DFT results

Q: What does PBE give for Ni2Dy3Si3 in #63?
A: The formation enthalpy is -0.82 eV per atom.

Task: estimate the LDA result for half-Heusler FeTaSb in #216 (-1.5% uniaxial strain along [110]).
Answer: computed smallest direct gap 1.448 eV

Q: What does PBE0@PBE give for NbTa2K3O9 in #123 (+6.75% shear strain between [100] and [001])?
A: The computed smallest direct gap is 4.529 eV.

Q: What does PET-MAD-S 1.6 (machine-learned potential) give for HfS2 in Pa-3 (remark: without LO-TO splitting)?
A: The top zone-centre optical mode is 367 cm⁻¹.
In experiments on HfS2 (P-3m1), the highest zone-centre phonon is 338 cm⁻¹ (Raman at room temperature).

Task: estimate the PET-MAD-S 1.6 (machine-learned potential) result for Pb3Si7 in #160.
Answer: volume 26.0 A^3/atom

Q: What does PBE give for cubic TaBiBa2O6 (+1% biaxial strain in the (110) plane)?
A: The computed smallest direct gap is 2.608 eV.
As measured, TaBiBa2O6 (R-3) has a band gap of 3.2 eV (film, 40 nm, optical absorption).

Q: What does PW91 give for bcc tantalum?
A: The DOS near EF (about ±0.2 eV) is 1.367 states/eV per atom and the average vF is 5.870 10⁵ m/s.

Task: estimate the PBEsol result for Ni4GeSi3 in #6 (+2.4% shear strain between [001] and [100]).
Answer: DOS near EF (about ±0.2 eV) 0.277 states/eV per atom, E(ε) − E(0) 2.996 meV atom⁻¹ and shear stress σs 3.292 GPa

Task: estimate the GW (G0W0@LDA) result for LiCuO in Cmme.
Answer: computed VBM–CBM gap 2.24 eV

Q: What does LAK give for zinc blende cadmium telluride in #216?
A: The B0 is 36 GPa.
In experiments on CdTe (F-43m), the bulk modulus is 42 GPa (zincblende, powder, high-pressure XRD).

Q: What does PBE give for NaCl-type sodium iodide (-1.5% uniaxial strain along [111])?
A: The electron band mass is 0.26 m_e.

Q: What does r2SCAN give for ZrFe2Si2 in #139 (-1.2% biaxial strain in the (001) plane)?
A: The computed VBM–CBM gap is 0.00 eV.